Crystal & Space group & System & Theory & Remark & Result & observed \\
\hline
TiMo$_{2}$ & I4/mmm & - & DFT (PBE) & - & incompressibility 195 GPa & - \\
B3 beryllium selenide & - & at 8 GPa & PET-OMAD-S (machine-learned potential) & - & G$_{Hill}$ 56.55 GPa; E$_{VRH}$ 144.3 GPa; C$_{11}$ 158.1 GPa; C$_{12}$ 82.07 GPa; C$_{44}$ 73.78 GPa; Poisson's ratio (Voigt–Reuss–Hill average) 0.276 & - \\
Ni$_{3}$In$_{2}$S$_{2}$ & R$\bar{3}$m & - & DFT (r2SCAN) & - & volume per atom 16 Å³ per atom & - \\
B$_{2}$NP & I$\bar{4}$2d & +1.5% biaxial strain in the (110) plane & DFT (PBEsol) & - & strain perpendicular to the (110) plane -0.399 % & - \\
stishovite (silicon(IV) oxide) & P4$_{2}$/mnm & - & HSE06@PBE & - & calculated minimum direct energy gap 7.657 eV & optical gap = 8.75 eV (single crystal, 290 K, optical absorption threshold) \\
NbCu & P6$_{3}$/mmc & - & revPBE & doubtful & density of states within about 0.2 eV of the Fermi energy 0.628 states/eV per atom; average Fermi velocity 2.803 10⁵ m/s & - \\
TaTiAl$_{6}$ & Cmmm & - & r2SCAN+rVV10 & doubtful: it includes the strain energy of another functional's geometry & heat of formation -0.4 eV/atom & - \\
AlSb & F-43m & +2.25% uniaxial strain along [111], other dimensions held & DFT (PBEsol) & - & hole conductivity effective mass (directional harmonic mean) 0.164 mₑ; E$_{strained}$ − E$_{unstrained}$ 4.756 meV per atom; applied uniaxial stress (σ > 0 for tension) 2.248 GPa & unstrained AlSb (zincblende, F-43m): hole mass = 0.4 m_e (300 K) \\
stannous sulfide & P4$_{2}$/mmc & - & DFT (PBEsol) & - & density of states within about 0.2 eV of the Fermi energy 0.504 states/eV per atom; average Fermi velocity 4.718 10⁵ m/s & - \\
Na$_{4}$Br$_{3}$Cl & Pm$\bar{3}$m & - & DFT (PBEsol) & - & volume per atom 25 Å³ per atom & - \\
Ti$_{3}$CdC & Pm$\bar{3}$m & - & DFT (LDA) & - & Poisson's ratio (Voigt–Reuss–Hill average) 0.229; polycrystalline P-wave velocity 7.189 km s⁻¹; S-wave velocity of the polycrystalline material 4.262 km s⁻¹; Debye temperature from elastic constants 579.2 K & - \\
strontiofluorite (strontium difluoride) & - & -1.2% biaxial strain in the (001) plane & PET-OMat-S (machine-learned potential) & - & E$_{strained}$ − E$_{unstrained}$ 1.935 meV per atom; mean in-plane stress (negative in compression) -1.556 GPa & - \\
potassium auride oxide & Pm$\bar{3}$m & at 4.5 GPa & DFT (LDA) & - & calculated band gap 0.2 eV & - \\
L12 ScAl3 & Pm-3m & - & PW91 & - & volume per atom 17 Å³ per atom & - \\
SnGeSSe & R3m & -1.5% biaxial strain in the (0001) plane & PET-OMat-S (machine-learned potential) & - & E$_{strained}$ − E$_{unstrained}$ 2.257 meV per atom; mean in-plane stress (negative in compression) -0.819 GPa & - \\
barium dibromide & Pnma & on the lattice of BaCl2 & HSE06@PBE & - & calculated band gap 5.0 eV & - \\
Cr$_{3}$W & Fm$\bar{3}$m & - & PET-OMAD-S (machine-learned potential) & - & S-wave velocity of the polycrystalline material 2.939 km s⁻¹; Debye temperature from elastic constants 424.4 K & - \\
MgZnO$_{2}$ & P$\bar{4}$m2 & -2% biaxial strain in the (100) plane & DFT (PBEsol) & - & hole conductivity effective mass (directional harmonic mean) 0.829 mₑ; G$_{Hill}$ 39.45 GPa; E$_{VRH}$ 108.4 GPa; E$_{strained}$ − E$_{unstrained}$ 6.916 meV per atom; mean in-plane stress (negative in compression) -4.192 GPa & - \\
In & I4/mmm & +1% biaxial strain in the (001) plane & DFT (PBEsol) & - & density of states within about 0.2 eV of the Fermi energy 0.453 states/eV per atom; average Fermi velocity 15.01 10⁵ m/s; direction-averaged ω$_{p}$ 10.59 eV; intraband plasma frequency ω$_{p}$ (E ∥ ab) 10.72 eV; c-axis Drude plasma frequency 10.31 eV; orientation-averaged ρλ product 7.082 10⁻¹⁶ Ω m² & unstrained In (I4/mmm): plasma energy = 10.9 eV (unrestricted Drude plus two-Lorentz fit) \\
K$_{4}$ZnP$_{2}$ & R$\bar{3}$m & - & PET-OMAD-S (machine-learned potential) & - & isotropic average of the lattice thermal conductivity tensor at room temperature 1.027 W/(m·K); 300 K lattice thermal conductivity (LTC) transverse to the c axis 1.062 W/(m·K); lattice thermal conductivity κ$_{L}$ along c at room temperature 0.956 W/(m·K); isotropic average of the lattice thermal conductivity tensor at room temperature in the absence of isotopic disorder 1.030 W/(m·K) & - \\
MoTaW$_{2}$ & P4/mmm & - & DFT (PBEsol) & - & incompressibility 284 GPa & - \\
GaAl$_{2}$AsN$_{4}$ & I$\bar{4}$2m & - & PET-OMat-S (machine-learned potential) & without LO-TO splitting & highest optical phonon frequency at Γ 622 1/cm & - \\
LaAgSb$_{2}$ & P4/nmm & - & rev-vdW-DF2 & doubtful & density of states within about 0.2 eV of the Fermi energy 0.309 states/eV per atom & - \\
C54 TiSi2 & Fddd & at 12 GPa & DFT (PBEsol) & - & distance from Ti to its farthest first-shell neighbor 2.676 Å; volume strain ε$_{V}$ -6.626 % & - \\